We ran DFT (PBEsol) on BVO4 (I-4) (-0.8% uniaxial strain along [110]) and found that its volume is 14.9 Å³/atom.
When V3CdN (Pm-3m) is calculated with DFT (PBEsol) (remark: doubtful), the volume is 12.5 Å³/atom.
When Ba2SnTiO6 (Fm-3m) is calculated with SevenNet-l3i5 (machine-learned potential), the volume is 13.9 Å³/atom.
When GeScSbSe4 (I-4m2) is calculated with SevenNet-0 (machine-learned potential), the volume is 25.6 Å³/atom.
We ran DFT (LDA) on ordered Mg0.2Hg0.2Zn0.6S (R3m) and found that its volume is 20.8 Å³/atom.
When vacancy-ordered double perovskite Rb2HfCl6 (Fm-3m) is calculated with DFT (LDA), the volume is 25.8 Å³/atom.
We ran PET-MAD-S 1.6 (machine-learned potential) on Zr2Ti2NbN5 (C2/m) (-2% biaxial strain in the (001) plane) and found that its volume is 10.6 Å³/atom.
We ran DFT (PBEsol) on ordered NbAs0.5P0.5 (Cc) (-0.8% biaxial strain in the (001) plane) and found that its volume is 16.2 Å³/atom.
When ordered Cd0.5Zn0.5Se (P3m1) is calculated with DFT (PBEsol), the volume is 25.2 Å³/atom.
We ran DFT (PBEsol) on ordered PbZr0.5Ti0.5O3 (I4mm) (-1% biaxial strain in the (100) plane) and found that its volume is 13.2 Å³/atom.
We ran DFT (PBE) on EuFe2PAs (I4mm) (-2.4% uniaxial strain along [100]) and found that its volume is 16.1 Å³/atom.
We ran DFT (PBEsol) on ordered Ta0.5Nb0.5C (C2/m) (-1.6% uniaxial strain along [001]) and found that its volume is 10.9 Å³/atom.
When Ba2ZrTiO6 (P4/mmm) (at 8 GPa) is calculated with DFT (PBEsol), the volume is 13.0 Å³/atom.
When KRbPt2O3 (R-3m) is calculated with DFT (PBEsol), the volume is 30.5 Å³/atom.
We ran MACE-MPA-0 (machine-learned potential) on ordered Si0.5Sn0.5 (P63mc) and found that its volume is 27.4 Å³/atom.
When TaNbN2 (Pm) is calculated with DFT (r2SCAN), the volume is 11.5 Å³/atom.
When PdAu4Cu3Sn4 (C2/m) (at 6 GPa) is calculated with PET-OMat-S (machine-learned potential), the volume is 17.9 Å³/atom.
We ran MACE-MPA-0 (machine-learned potential) on BaCa2Ti3O9 (Cmmm) (at 3 GPa) and found that its volume is 12.0 Å³/atom.
We ran GFN1-xTB (tight binding) on HfGeSi4N8 (Pm) (-2.4% biaxial strain in the (001) plane) and found that its volume is 11.7 Å³/atom.
When MnSe (P63/mmc) is calculated with DFT (LDA) (remark: not the ground state; doubtful), the volume is 15.3 Å³/atom. Experimentally, MnSe (P63mc) has a volume of 24.70 Å³/atom (diffraction).
We ran DFT (r2SCAN) on CdAl2CSi (P3m1) (at 3 GPa) and found that its volume is 16.8 Å³/atom.
When TiCoCuAl (Pmm2) is calculated with DFT (PBEsol), the volume is 12.7 Å³/atom.
We ran WC on Li8PbO6 (R-3) (-0.8% uniaxial strain along [0001]) and found that its volume is 9.5 Å³/atom. In the lab, unstrained Li8PbO6 (R-3) shows a volume of 9.24 Å³/atom (diffraction).
When GaAlN2 (P3m1) is calculated with DFT (PBEsol), the volume is 10.9 Å³/atom.